Calculated properties

Compound & Space group & Case & Functional & Remark & Result & experiment \\
\hline
β-titanium & - & at 6 GPa & PBE & - & unit cell dimension a 3.194 Å; mass density 4.877 g/cm³; mean distance to the closest neighbouring atom 2.766 Å; shortest bond length from Ti to its first coordination sphere 2.766 Å; d$_{max}$ from Ti to its first coordination shell 2.766 Å; volume change -5.022 % & Ti (β, bcc, Im-3m) at ambient pressure: a = 3.306 Å (high-temperature phase), density 4.35 g/cm³ (high-temperature phase) \\
Mg3CdTe4 & P-43m & +2.25% shear strain between [001] and [110] & PBEsol & - & computed bandgap energy 1.55 eV & Mg3CdTe4 (alloy, F-43m): band gap 2.8 eV (film) \\
anhydrous lithium hydroxide (LiOH) & P4/nmm, tetragonal & +1% biaxial strain in the (001) plane & rev-vdW-DF2 & - & electron band mass 0.67 mₑ & - \\
TiMoAlC & P$\bar{3}$m1, trigonal & at 4 GPa & PBEsol & without LO-TO splitting & ω$_{max}$(Γ) 681 cm-1 & - \\